DFT results

Calculations on K4ZnP2 (potassium zinc phosphide) in C2221, #20 (+3% biaxial strain in the (001) plane) with DFT (PBEsol) yield a calculated smallest direct gap of 1.071 eV.
With HSE06@PBE, we obtain for KHAs2O6 in P21/c, #14 (+3.6% biaxial strain in the (100) plane, other dimensions held) a calculated smallest direct gap of 4.399 eV.
Calculations on TaSbO5 in Pm, #6 with DFT (PBEsol) yield a calculated smallest direct gap of 1.338 eV.
Calculations on HfSn3O8 in P-4m2 with HSE06@PBE yield a calculated smallest direct gap of 2.989 eV.
Calculations on In5AlN6 (indium aluminum nitride) in Cm, #8 with rev-vdW-DF2 yield a calculated smallest direct gap of 0.199 eV.
With vdW-DF-C09, we obtain for calcite-type AlBO3 (+3% biaxial strain in the (0001) plane, other dimensions held) a calculated smallest direct gap of 5.517 eV.
With HSE06 hybrid DFT, we obtain for WSSe in P-6m2, #187 a calculated smallest direct gap of 1.468 eV. Measurements on WSSe (alloy, P63/mmc) find an optical gap of 1.77 eV (1 layer, micro-photoluminescence peak).
Calculations on BaCaHfZrO6 in I-4 (+1% biaxial strain in the (100) plane) with PBE0@PBE yield a calculated smallest direct gap of 6.324 eV.
With optB88-vdW, we obtain for MoW3S2Se6 in P3m1, #156 (+1.2% uniaxial strain along [11-20]) a calculated smallest direct gap of 1.161 eV.
With GW (G0W0 from PBE), we obtain for MoSSe in P63mc, #186 (+0.8% biaxial strain in the (0001) plane) (remark: doubtful) a calculated smallest direct gap of 1.929 eV.
With DFT-LDA, we obtain for ordered WS1.5Te0.5 in P3m1, #156 (-0.5% uniaxial strain along [1-100]) a calculated smallest direct gap of 1.061 eV.
With DFT (PBEsol), we obtain for ordered Ge0.1Si0.9 in Imm2, #44 (+2.25% shear strain between [100] and [001]) a calculated smallest direct gap of 0.663 eV.
With DFT-LDA, we obtain for TiOF2 in P4/mmm a calculated smallest direct gap of 2.072 eV.
With HSE06@PBE, we obtain for Al3P2As in Cm, #8 a calculated smallest direct gap of 2.705 eV.
With DFT (PBEsol), we obtain for monoclinic NaOH (-2% biaxial strain in the (001) plane) a calculated smallest direct gap of 3.037 eV.
Calculations on TlRbSn2I6 in P4/mmm (on the lattice of CsRbSn2I6) with DFT (PBE) yield a calculated smallest direct gap of 0.490 eV.
Calculations on AlInAsP in Pmm2, #25 (on the lattice of InGaAsP) with HSE06 hybrid DFT yield a calculated smallest direct gap of 1.909 eV.
With B3LYP, we obtain for ZnSnO2 (zinc tin oxide) in P4mm, #99 (at 2 GPa) a calculated smallest direct gap of 2.925 eV.
Calculations on AlB3N4 in Imm2, #44 (at 6 GPa) with GFN1-xTB (tight binding) yield a calculated smallest direct gap of 1.125 eV.
Calculations on ScInAl2O6 (scandium indium aluminum oxide) in R3, #146 (+2% biaxial strain in the (11-20) plane, other dimensions held) with HSE06 hybrid DFT yield a calculated smallest direct gap of 5.141 eV.
With r2SCAN+D4, we obtain for trigonal Te in P3121 (-2% uniaxial strain along [1-100]) a calculated smallest direct gap of 0.371 eV. In the lab, unstrained Te (P3121) shows a band gap of 0.33 eV (0 K).
With HSE06 hybrid DFT, we obtain for pre-perovskite TiPbO3 a calculated smallest direct gap of 3.521 eV.
Calculations on GaAlPSb in Pm, #6 with DFT (PBE) yield a calculated smallest direct gap of 0.524 eV.
Calculations on ZrSiC2 in P63mc (-0.75% biaxial strain in the (0001) plane) with DFT (PBE) yield a calculated smallest direct gap of 0.891 eV.
Calculations on a sheet of SnTiTeSSe2 (+0.5% biaxial strain in its plane) with HSE06 hybrid DFT (remark: doubtful: the step to a band edge, which was taken from another method's bands, may not hold here) yield a calculated smallest direct gap of 0.523 eV.
Calculations on monoclinic WO3 in P21/c, #14 (-1% biaxial strain in the (001) plane) with DFT (PBEsol) yield a calculated smallest direct gap of 1.381 eV. As measured, unstrained WO3 (P21/c) has a smallest direct gap of 3.5 eV (direct optical gap, photoelectrochemical).
Calculations on ordered Ge0.125Si0.875C in P3m1, #156 (+2% uniaxial strain along [0001], other dimensions held) with r2SCAN+rVV10 yield a calculated smallest direct gap of 3.688 eV.
With HSE06@PBE, we obtain for a sheet of BiBr3 (bismuth bromide) a calculated smallest direct gap of 3.957 eV.
With HSE06 hybrid DFT, we obtain for a sheet of CuI a calculated smallest direct gap of 3.383 eV.
With mBJ, we obtain for Y2C2N4O in C2/c, #15 a calculated smallest direct gap of 4.549 eV.
With r2SCAN meta-GGA, we obtain for MgIr4O8 (magnesium iridium oxide) in R3m, #160 (remark: doubtful: the gap is so narrow that the bands may be crossed or inverted) a calculated smallest direct gap of 0.039 eV.
With GLLB-SC, we obtain for RbInTe2 (rubidium indium telluride) in I4/mcm, #140 a calculated smallest direct gap of 2.307 eV.